Calculated properties

1. Ta2Si (space group I4/mcm), +2.4% [100] uniaxial strain: LDA V/N 15.6 Å^3/atom
2. In2SrI4 (space group C2/m), external pressure of 1 GPa: LDA V/N 36.3 Å^3/atom
3. AlIn5As2Sb4 (space group P3m1), biaxially strained by +1% in the (0001) plane: r²SCAN+SOC V/N 32.4 Å^3/atom
4. AgPbInS3 (space group Cm): PBEsol V/N 26.3 Å^3/atom
5. Pb4Se3Te (space group R-3m): PET-MAD-S 1.6 (machine-learned potential) V/N 31.0 Å^3/atom
6. Sr2MgSb2 (space group Cmc21), -2.4% uniaxial strain along [001]: AM05 V/N 33.1 Å^3/atom
7. B19 PtMo: HSE06 V/N 14.9 Å^3/atom
8. Ag5Sn (space group R32), +3.6% biaxial strain in the (10-10) plane: PET-OMAD-S (machine-learned potential) V/N 18.2 Å^3/atom
9. Zn3Cd3S4Se2 (space group P3m1): MACE-MPA-0 (machine-learned potential) V/N 24.4 Å^3/atom
10. SnGe (space group P-3m1), at 4 GPa: r2SCAN V/N 27.1 Å^3/atom
11. AgPdNi3 (space group C2/c): SevenNet-l3i5 (machine-learned potential) V/N 13.3 Å^3/atom
12. β-MoB (space group Cmcm), biaxially strained by -0.8% in the (001) plane: HSE06 V/N 10.0 Å^3/atom; vs experimental value: unstrained MoB (I41/amd): volume 10.23 Å³/atom (diffraction)
13. SiC (space group Imm2): GFN1-xTB (tight binding) V/N 12.1 Å^3/atom; vs experimental value: SiC (R3m): volume 10.33 Å³/atom (diffraction)
14. beta-GaS: HSE06+D3 V/N 22.0 Å^3/atom; vs experimental value: volume 21.57 Å³/atom (diffraction)
15. OsTa2 (space group P-3m1): PBEsol V/N 16.2 Å^3/atom
16. TiCu2STe2 (space group C2/m): PBEsol V/N 20.9 Å^3/atom
17. Ga2In2AsP3 (space group R3m), external pressure of 0.5 GPa: r2SCAN V/N 23.7 Å^3/atom
18. RuNb3 (space group Immm): r2SCAN V/N 16.8 Å^3/atom
19. PbTi2Zr2Sb (space group I4mm): HSE12s V/N 20.8 Å^3/atom
20. Al7GaBa2 (space group P-4m2): LDA V/N 22.2 Å^3/atom
21. Ag3CuTi2 (space group P-6m2), biaxially strained by -1.5% in the (11-20) plane: PBEsol V/N 15.3 Å^3/atom
22. Ni2AuSn (space group I4/mmm): LDA V/N 13.9 Å^3/atom
23. NaCaCdBi (space group F-43m): PBEsol+D3(BJ) V/N 25.6 Å^3/atom
24. BaZnGa2Al (space group I-4m2), +2% uniaxial strain along [001]: r²SCAN+SOC V/N 22.3 Å^3/atom
25. PtCaSr2Ba (space group P4/mmm): AM05 V/N 41.6 Å^3/atom
26. In6P2AsSb3 (space group P3m1): LDA V/N 29.2 Å^3/atom
27. Ag2LaCa (space group Fm-3m): PET-OMAD-S (machine-learned potential) V/N 25.8 Å^3/atom
28. Au4Nb3TaLa2 (space group C222): HSEsol+SOC V/N 21.1 Å^3/atom
29. LaZr3N4 (space group Cmmm): MACE-MPA-0 (machine-learned potential) V/N 13.5 Å^3/atom
30. WTiS3Se (space group P3m1): HSE06+D3(BJ) V/N 17.9 Å^3/atom
31. AlCdCuS3 (space group Cm), biaxially strained by -1% in the (001) plane: HSE06 V/N 20.6 Å^3/atom
32. Al2SrTe4 (space group P4/nbm), biaxially strained by -1% in the (110) plane: PET-OMAD-S (machine-learned potential) V/N 31.4 Å^3/atom